| formula | space group | theory | average volume per atom [Å³ per atom] | observed |
|---|---|---|---|---|
| HfAu intermetallic | #129 | vdW-DF2 | 21.2 | - |
| K$_3$Ta$_2$AsS$_{11}$ | #9 | PBEsol | 24.3 | volume 24.22 Å³/atom (100 K, diffraction) |
| YAG (Y3Al5O12) | Ia-3d | r²SCAN | 10.8 | volume 10.83 Å³/atom (diffraction) |
| chromium silicide Cr$_5$Si$_3$ | #140 | r2SCANh | 12.9 | volume 12.18 Å³/atom (diffraction) |
| alpha-beryllium sulfate | - | PET-MAD (a learned potential that was trained on r2SCAN), at its own relaxed structure and not DFT's | 11.6 | volume 11.59 Å³/atom (diffraction) |
| K2Te | Fm-3m | BLYP | 48.6 | volume 46.50 Å³/atom (diffraction) |
| cesium gadolinium zinc telluride CsGdZnTe$_3$ | #63 | vdW-DF3-opt2 | 35.6 | volume 35.98 Å³/atom (153 K, diffraction) |
| magnesium indium sulfide (MgIn$_2$S$_4$) | #74 | LAK | 22.7 | MgIn2S4 (Fd-3m): volume 21.80 Å³/atom (diffraction) |